First-principles data

- columbite calcium metaniobate: revPBE+D3 formation energy from the elements -2.78 eV atom⁻¹ [measured: formation enthalpy = -2664 kJ/mol, or -3.068 eV/atom (powder, 298.15 K)]
- Pt1 Zr1 (Cmcm): r2SCAN-L formation energy from the elements -1.14 eV atom⁻¹ [measured: formation enthalpy = -190 kJ/mol]
- aluminium antimonide: vdW-DF3-opt2 formation energy from the elements -0.18 eV atom⁻¹ [measured: formation enthalpy = -50.2 kJ/mol (cubic, 298 K)]
- Ba1 Nd2 O10 Ti3 (P2_1/m): BLYP formation energy from the elements -3.35 eV atom⁻¹
- Y-124 (Cmmm): BLYP formation energy from the elements -1.78 eV atom⁻¹
- aluminum triiodide (P2_1/c): HSE06 formation energy from the elements -0.79 eV atom⁻¹ [measured: formation enthalpy = -72.8 kcal/mol (298 K)]
- full-Heusler Ru2TiGe: r2SCAN formation energy from the elements -0.77 eV atom⁻¹
- half-Heusler MnNiSb (F-43m): rVV10 formation energy from the elements -0.09 eV atom⁻¹
- cerium(III) nitride (Fm-3m): r2SCANh formation energy from the elements -1.73 eV atom⁻¹ [measured: formation enthalpy = -78.2 kcal/mol (298 K)]
- trirhenium nonachloride (R-3m): r2SCAN+D3 formation energy from the elements -0.90 eV atom⁻¹ [measured: formation enthalpy = -264 kJ/mol, or -0.684 eV/atom (298 K)]
- Heusler LiPd2Ge: LAK formation energy from the elements -0.50 eV atom⁻¹
- CaFeSi2O6 hedenbergite: HSE06 formation energy from the elements -2.76 eV atom⁻¹ [measured: formation enthalpy = -2843.4 kJ/mol (hedenbergite, 298.15 K)]
- Zr2InC MAX phase (P63/mmc): PBEsol formation energy from the elements -0.78 eV atom⁻¹
- γ′-tetrairon mononitride (Pm-3m): revPBE+D3 formation energy from the elements -0.02 eV atom⁻¹ [measured: formation enthalpy = -10.868 kJ/mol (298 K)]
- sursassite Mn2Al3Si3O11(OH)3: revTPSS formation energy from the elements -2.34 eV atom⁻¹
- Ce3 Ga3 Ge2 O10 S3 (P-62c): BLYP formation energy from the elements -2.16 eV atom⁻¹
- Gd1 Ni1 (Cmcm): PET-OMat (a learned potential that was trained on PBE), at its own relaxed structure and not DFT's formation energy from the elements -0.42 eV atom⁻¹ [measured: formation enthalpy = -60 kJ/mol (by direct synthesis calorimetry)]
- Hf5 Sn3 (P6_3/mcm): r2SCAN+rVV10, corrected for spin-orbit coupling formation energy from the elements -0.47 eV atom⁻¹
- monoclinic sodium metathioantimonite (C2/c): r2SCAN0 formation energy from the elements -0.82 eV atom⁻¹
- calcium iridate (Cmcm): MS2 formation energy from the elements -1.72 eV atom⁻¹
- rock-salt magnesium monosulfide (Fm-3m): MACE-MPA-0 (a learned potential that was trained on PBE), at its own relaxed structure and not DFT's formation energy from the elements -1.42 eV atom⁻¹ [measured: formation enthalpy = -346 kJ/mol (298.15 K)]
- As1 Rb3 S11 Ta2 (Cc): LDA formation energy from the elements -0.90 eV atom⁻¹
- Mo2BC (Cmcm): BLYP formation energy from the elements -0.15 eV atom⁻¹
- D03-ordered triiron aluminide: rev-vdW-DF2 formation energy from the elements -0.19 eV atom⁻¹ [measured: formation enthalpy = -78 kJ/mol (assessed experimental data)]